SnSi₂O₆ [C2] | DFT (PBE) | length of lattice vector a: 9.363 Å | unit cell dimension b: 4.964 Å | length of lattice vector c: 5.765 Å | crystal density: 3.358 g/cm3 | mean nearest-neighbor separation: 1.669 Å | mean nearest-neighbour (NN) distance of tin for a coordination number of 4: 1.952 Å
CdZnTe₂ [P3m1], neutral tellurium vacancy (next to 1 Cd and 3 Zn), 36-atom cell, chemical potentials of the pure elements | DFT-LDA | formation enthalpy: 3.02 eV
ScAlP₂ [P3m1] | PET-OMat-S+D3(BJ) (machine-learned potential) | elastic tensor component C44: 5.87 GPa | Hill-averaged Poisson ratio: 0.419
Pt [Cmcm] | DFT (PBE) | density of states within about 0.4 eV of the Fermi energy: 1.560 states/eV per atom
aluminum oxide (Al₂O₃) [R3m], (11-20) surface plane, 9.0 Å thick layer | SCAN | E_vac − E_VBM: 6.98 eV
InScZnO₄ [R3m], substitutional germanium impurity at the indium site, on 1 of 4 sublattice sites | DFT (PBEsol) | length of lattice vector a: 3.378 Å | length of lattice vector c: 26.32 Å | average distance from the dopant site to its 6 nearest neighbors: 2.007 Å | relative variation of the volume per atom: -1.232 %
Sc₂Ga₂SiO₈ [C2/m], neutral lithium interstitial, 39-atom supercell | DFT (PBEsol) | largest atomic shift in the host crystal: 0.523 Å
Fe₂CoNi (110) surface [P4/mmm], 6.1 Å thick layer | DFT (PBEsol) | mean nearest-neighbor separation: 2.377 Å | film thickness t from the outermost nuclear positions: 4.136 Å | smallest interatomic separation: 2.323 Å
LaAlH₆ [R-3m], neutral lanthanum vacancy, 64-atom cell, chemical potentials of the pure elements | WC (remark: doubtful: it includes the strain energy of another functional's geometry) | formation enthalpy: 10.02 eV
Ba2MgB6O12 [R-3], Na substituting for Ba, 1 in 4 | DFT (PBE) | energy of substitution: 5.22 eV
NbWS4 [P-6m2], Ta substituting for Nb, 25% Ta | DFT-LDA | density of states within about 0.4 eV of the Fermi energy: 0.347 states/eV per atom
InGaAlP₃ (11-20) surface [P3m1], 8.0 Å thick layer | RPBE+D3 | CBM depth below vacuum: 3.93 eV
orthorhombic perovskite sodium zinc fluoride (001) surface, 10.8 Å thick layer | DFT (PBE) (remark: doubtful: it includes the strain energy of another functional's geometry) | surface energy γ: 0.39 J/m^2
wurtzite aluminum phosphide (10-10) surface, 13.4 Å thick layer | DFT (PBEsol) | surface energy γ: 0.87 J/m^2
Ga₂AlAs₃ [P3m1] | DFT-LDA | theoretical electronic band gap: 0.37 eV
A15 Nb3Sn [Pm-3n] | DFT (PBEsol) (remark: doubtful) | density of states within about 0.4 eV of the Fermi energy: 1.063 states/eV per atom
B19 WIr (100) surface, 6.7 Å thick layer | r2SCAN meta-GGA | surface energy γ: 2.93 J/m^2
MoAl₅ [P6₃22], substitutional zinc impurity at the aluminum site (site 1 of 3), on 1 of 30 sublattice sites | r2SCAN meta-GGA | length of lattice vector a: 4.859 Å | length of lattice vector c: 8.844 Å | average distance from the dopant site to its 12 nearest neighbors: 2.764 Å | relative variation of the volume per atom: -0.189 %
TiW₂ (11-20) surface [P-3m1], 6.7 Å thick layer | DFT (PBEsol) | mean nearest-neighbor separation: 2.654 Å | film thickness t from the outermost nuclear positions: 4.521 Å | smallest interatomic separation: 2.627 Å
TiTaSi₄ (010) surface [Amm2], 5.3 Å thick layer | DFT (PBE) | density of states within about 0.2 eV of the Fermi energy: 0.633 states/eV per atom
Al3As2Sb [Imm2], (100) surface, 8.3 Å film | PBEsol+D3(BJ) | CBM depth below vacuum: 4.11 eV
Ga₂SeS [P6₃mc], two-dimensional crystal, 1 monolayer | HSE06@PBE | theoretical electronic band gap: 3.11 eV
2H-indium arsenide | MACE-MPA-0 (machine-learned potential) | volume per atom: 29.7 Å³ per atom [measured: InAs (F-43m): volume 27.79 Å³/atom (diffraction)]
ScAlN2 [I41/amd] | LAK (remark: doubtful: it includes the strain energy of another functional's geometry) | formation energy: -1.59 eV atom⁻¹